With HSE06, we obtain for IrCu₅ [R32] (-0.75% biaxial strain in the (10-10) plane) a theoretical band gap E_g of 0.00 eV.
With LDA, we obtain for K₃AsP₂ [C2/c] (+1.6% uniaxial strain along [100]) a theoretical band gap E_g of 0.59 eV.
With HSE03, we obtain for ZrFeC₂ [P4/nmm] a theoretical band gap E_g of 0.00 eV.
Calculations on LaPtSbO6 [P312] with revM06 yield a theoretical band gap E_g of 6.47 eV.
With r²SCANh, we obtain for SnBiSe₃ [R3̄] a theoretical band gap E_g of 0.81 eV.
With PBEsol+DMFT, we obtain for CrPt₄Ni₃ [I4/mmm] (-3.6% uniaxial strain along [001], other dimensions held) a theoretical band gap E_g of 0.00 eV.
Calculations on LaPt₃ [Pm3̄m] with LDA yield a theoretical band gap E_g of 0.00 eV.
Calculations on Ni₅B₂ [Cmmm] (no spin) with r²SCAN yield a theoretical band gap E_g of 0.00 eV.
With PBEsol, we obtain for Pb₄SnS₃Se₂ [I4/mmm] (+1.2% biaxial strain in the (110) plane) a theoretical band gap E_g of 0.00 eV.
Calculations on Au4In3Sn3Sb2 [R3m] with MS1 yield a theoretical band gap E_g of 0.00 eV.
Calculations on TiAg2Al5 [I4/mmm] (on the lattice of TiCo2Al5) with r²SCAN+rVV10 yield a theoretical band gap E_g of 0.00 eV.
Calculations on HfTi2W2N5 [R3m] with PBEsol+DMFT yield a theoretical band gap E_g of 0.00 eV.
With r²SCAN, we obtain for rock-salt NbC [Fm-3m] (+2.25% shear strain between [110] and [001]) a theoretical band gap E_g of 0.00 eV. As measured, unstrained NbC (Fm-3m) has a band gap of 0 eV (a metal, no gap).
With PBEsol, we obtain for hanawaltite (Hg₇O₃Cl₂) (-2% biaxial strain in the (001) plane) a theoretical band gap E_g of 1.02 eV.
With HSE06, we obtain for FeSi₂ (iron disilicide) [Cmce] (+1.5% biaxial strain in the (100) plane) a theoretical band gap E_g of 1.60 eV. When unstrained FeSi2 (orthorhombic β, Cmce) is measured, the band gap is 0.85 eV (298 K, direct).
With HSEsol, we obtain for Mg₂ZnAl [P6₃/mmc] a theoretical band gap E_g of 0.00 eV.